Simulation summary

Ca3Ag2Zn2Sb4 (P-3m1) was studied in r2SCAN+rVV10, where its solar absorptance α<sub>s</sub> (opaque) equals 58 %, its daylight transmittance of a 10 nm film equals 19 %, its spectral width of the hyperbolic regime equals 0.02 eV and its average imaginary part of the interband relative permittivity (800–2500 nm) equals 1.1.
Within r2SCAN meta-GGA, YRh3 (R-3m) is found to have a mean atomic volume of 17.1 Å³/atom.
HfZrCo2 (P4/mmm) was studied in r2SCAN meta-GGA, where its unscreened Drude ħω_p equals 4.79 eV, its lowest bulk plasmon energy equals 14.55 eV, its solar absorptance α<sub>s</sub> (opaque) equals 50 %, its daylight transmittance of a 10 nm film equals 27 %, its spectral width of the hyperbolic regime equals 0.00 eV and its average imaginary part of the interband relative permittivity (800–2500 nm) equals 17.
Hf4Rh7Sn6 (Im-3m) was studied in r2SCAN meta-GGA, where its unscreened Drude ħω_p equals 1.73 eV, its lowest bulk plasmon energy equals 16.41 eV, its solar absorptance α<sub>s</sub> (opaque) equals 46 %, its daylight transmittance of a 10 nm film equals 17 % and its average imaginary part of the interband relative permittivity (800–2500 nm) equals 26.
orthorhombic C<sub>10</sub>H<sub>8</sub>ClN (No. 29) was studied in r2SCAN+rVV10, where its electron DOS mass m<sub>de</sub> equals 6.6 m₀, its effective DOS N<sub>c</sub> (T = 300 K) equals 4.2e+20 cm^-3, its splitting between the lowest and second-lowest conduction bands equals 0.00 eV, its hole effective mass equals 6.6 m₀, its hole density-of-states effective mass equals 10 m₀ and its N<sub>v</sub> at room temperature equals 8.2e+20 cm^-3.
hexagonal Pd<sub>2</sub>Ni<sub>12</sub>Ge<sub>7</sub> (No. 174) was studied in r2SCAN meta-GGA, where its per-atom electron population of the occupied Ni(3d) states equals 8.9, its normalized first moment of the occupied Ni 3d projected density of states about E<sub>F</sub> equals -1.96 eV, its per-atom electron population of the occupied Pd(4d) states equals 9.3, its normalized first moment of the occupied Pd 4d projected density of states about E<sub>F</sub> equals -3.22 eV, its per-atom electron population of the occupied Ge(4s) states equals 1.5 and its normalized first moment of the occupied Ge 4s projected density of states about E<sub>F</sub> equals -9.76 eV.
Within r2SCAN meta-GGA, orthorhombic Au<sub>5</sub>RhSc<sub>6</sub> (No. 65) is found to have a reflection dip wavelength λ<sub>dip</sub> of 510 nm and a reflectivity at the dip of 24 %.
Within HSE06 hybrid DFT, C2H5CdN3O5S (P-1) is found to have a calculated smallest direct band-gap energy E<sub>g</sub>,dir of 6.44 eV and a calculated E<sub>g</sub> (with SOC) of 6.40 eV.
monoclinic Be<sub>2</sub>MgF<sub>6</sub> (No. 15) was studied in r2SCAN meta-GGA, where its hole effective mass along the c axis equals 4.9 m₀.
Ba3YPtRuO9 (C2/m) was studied in r2SCAN meta-GGA, where its bulk modulus B<sub>0</sub> equals 119 GPa.
monoclinic PuFeF<sub>5</sub> (No. 15) was studied in HSE06 hybrid DFT, where its calculated band gap equals 3.42 eV.
orthorhombic Fe<sub>3</sub>Zr<sub>2</sub>Si<sub>4</sub> (No. 64) was studied in r2SCAN meta-GGA, where its Fermi-level DOS projected onto Zr 4d orbitals (per eV per Zr atom) equals 0.49, its Fermi-level DOS projected onto Fe 3d orbitals (per eV per Fe atom) equals 0.64 and its Fermi-level DOS projected onto Si 3p orbitals (per eV per Si atom) equals 0.12.
hexagonal Nb<sub>4</sub>MnS<sub>8</sub> (No. 194) was studied in HSE06 hybrid DFT, where its calculated band gap equals 0.00 eV.
Within HSE06 hybrid DFT, HgSnAs2 (I-42d) is found to have a calculated E<sub>g</sub> (with SOC) of 0.00 eV.
monoclinic NiZr<sub>3</sub>Ge<sub>3</sub> (No. 12) was studied in r2SCAN meta-GGA, where its modulus of rigidity (G) equals 82.1 GPa, its Young's modulus E equals 207 GPa, its Poisson's coefficient ν equals 0.26, its density equals 7.50 g/cm³, its bulk modulus B equals 145 GPa and its universal elastic anisotropy (A<sub>U</sub>) equals 0.37.
Within r2SCAN+rVV10, rhombohedral In<sub>2</sub>TbKCl<sub>6</sub> (No. 146) is found to have a zz component of the K electric-field-gradient tensor in its principal axis system of 1.79 ×10²¹ V/m², a potassium electric field gradient (EFG) asymmetry parameter of 0.00, a modulus of the potassium nuclear quadrupole coupling e²Qq/h of 2.61 MHz and a highest NQR transition frequency for K of 1.31 MHz.
orthorhombic Cu<sub>2</sub>BiO<sub>4</sub> (No. 70) was studied in r2SCAN+U, where its intraband plasma frequency equals 1.34 eV, its √⟨v_F²⟩ equals 1.74 ×10⁵ m/s, its ρλ equals 52.7 ×10⁻¹⁶ Ω m², its minimum plasma frequency equals 1.00 eV, its largest principal value of ω<sub>p</sub> equals 1.68 eV and its resistivity scaling figure of merit ρλ for the best axis equals 38.5 ×10⁻¹⁶ Ω m².
orthorhombic Nb<sub>5</sub>Ti<sub>5</sub>Si<sub>6</sub> (No. 38) was studied in r2SCAN meta-GGA, where its mean atomic volume equals 15.6 Å³/atom.
Within r2SCAN meta-GGA, rhombohedral Ag<sub>2</sub>Mg<sub>15</sub>Sr<sub>2</sub> (No. 166) is found to have an interband part of Im ε(ω) at a photon energy of 3 eV of 4.8 and an interband part of Im ε(ω) at a photon energy of 5 eV of 1.3.
tetragonal PtFeO<sub>4</sub> (No. 109) was studied in r2SCAN+U, where its Fermi-level density of states g(E<sub>F</sub>) in the presence of SOC equals 0.25 per eV per atom.
Measurements on C7H6ClNO5 (P21) find a volume of 10.40 Å³/atom (120 K, diffraction). Within r2SCAN+rVV10, C7H6ClNO5 (P21) is found to have a mean atomic volume of 9.8 Å³/atom.
CsLiUBr6 (P-31c) was studied in r2SCAN+U shifted to the HSE06 gap, where its refractive index at 589 nm (E ⊥ c) equals 1.74 and its n<sub>c</sub>(589 nm) equals 1.72.
orthorhombic Zn<sub>3</sub>Au<sub>2</sub>Ag<sub>3</sub> (No. 47) was studied in r2SCAN meta-GGA, where its CIE 1976 lightness equals 89, its a* equals 3, its CIELAB b* equals -1 and its CIELAB chroma equals 3.
PbSeO3 (P21/m) was studied in r2SCAN meta-GGA, where its mean Pb Bader volume equals 21.5 Å3, its mean Se Bader volume equals 14.0 Å3 and its mean O Bader volume equals 14.8 Å3.